DFT results

crystal & space group & system & theory & remark & result & measured \\
\hline
TaWN2 & Cmc2_1 & - & PET-OMAD-S (machine-learned potential) & - & compression modulus 347 GPa & - \\
CaNiSi & P4/nmm & - & PET-OMat-S (machine-learned potential) & - & c44 36.31 GPa; Poisson's ratio (Hill) 0.265; longitudinal sound velocity vl (polycrystalline) 5.205 km/s; speed of sound (shear waves, polycrystal) 2.944 km/s; θD from the mean sound velocity 367.0 K & - \\
La5YO9 & P3m1 & - & TASK & doubtful & harmonic mean of the directional hole effective masses 4.307 m_e & - \\
BaTiAs2O8 & P-3 & - & GGA-PBEsol & doubtful & conduction-band effective mass 2.13 m_e & - \\
Zr3STe3Se2 & P1 & - & r2SCAN+D3(BJ) & - & compression modulus 29 GPa & - \\
Au2SbTe & Amm2 & - & HSE & - & average volume per atom 24.7 Å^3/atom & - \\
PtCu3 & P6_3/mmc & - & vdW-DF2 & - & density of electronic states g(E) within roughly 0.2 eV on either side of the Fermi level 0.362 states/eV per atom; relative total energy (Pm-3m phase taken as zero) 17.18 meV/atom & - \\
SnSi6C & P-42m & -1.2% biaxial strain parallel to (001) & HSE & - & average volume per atom 18.3 Å^3/atom & - \\
SrMgHgN2 & I4mm & - & HSE & - & calculated electronic band gap 1.02 eV & - \\
tellurium(VI) oxide & Pnna & - & r²SCAN & - & average volume per atom 12.9 Å^3/atom & TeO3 (R-3c): volume 11.35 Å³/atom (diffraction) \\
AgPdH3 & P6_3/mmc & - & GGA-PBEsol & - & density of electronic states g(E) within roughly 0.2 eV on either side of the Fermi level 0.137 states/eV per atom & - \\
CdHg2Zn3Te6 & Pmm2 & - & GGA-PBEsol & - & calculated electronic band gap 0.30 eV & - \\
Ti2TaNbC4 & Pmm2 & - & MACE-MPA-0 (machine-learned potential) & without LO-TO splitting & highest Γ-point phonon frequency 672 cm^-1 & - \\
Al2AsPSe8 & C2 & - & SevenNet-0+D3(BJ) (machine-learned potential) & without LO-TO splitting & highest Γ-point phonon frequency 360 cm^-1 & - \\
CGeSi3 & R3m & - & AM05 & doubtful: it includes the strain energy of another functional's geometry & enthalpy of formation 0.36 eV atom⁻¹ & - \\
ZrCo3Al2 & P4/mmm & - & SevenNet-0 (machine-learned potential) & - & compression modulus 170 GPa & - \\
SrCr2F6 & P-31m & - & r²SCAN & doubtful: the result may have an error that comes from the set-up or the analysis; without LO-TO splitting & highest Γ-point phonon frequency 428 cm^-1 & - \\
wurtzite InP & P63mc & -0.75% uniaxial strain along [1-100] & r2SCAN0 & - & calculated electronic band gap 2.44 eV & InP (P63mc): band gap 1.42 eV (nanostructure, 300 K, photoluminescence) \\
CsRbCd2As2 & P-3m1 & - & PET-OMat-S+D3(BJ) (machine-learned potential) & - & compression modulus 26 GPa & - \\
Tl2SnCd2Te4 & C2/m & - & MS0 & doubtful & conduction-band effective mass 0.17 m_e & - \\
ScZr2MgN & P4/mmm & +2.4% biaxial strain parallel to (001) & r²SCAN & - & out-of-plane strain normal to (001) -1.439 % & - \\
Cs2Ni4Se3S & Amm2 & - & HSE & doubtful: it relaxed to a cell whose proportions differ from the given one's by over 8% & enthalpy of formation -0.59 eV atom⁻¹ & - \\
LiHg2TlSe2O2 & C2 & - & MACE-MPA-0 (machine-learned potential) & - & Hill-averaged shear modulus GH 15.44 GPa; modulus of elasticity (Hill average) 41.96 GPa; Poisson's ratio (Hill) 0.358; longitudinal sound velocity vl (polycrystalline) 3.024 km/s; speed of sound (shear waves, polycrystal) 1.420 km/s; θD from the mean sound velocity 170.5 K & - \\
Mg4STe3 & Amm2 & - & r²SCAN & - & average volume per atom 30.7 Å^3/atom & - \\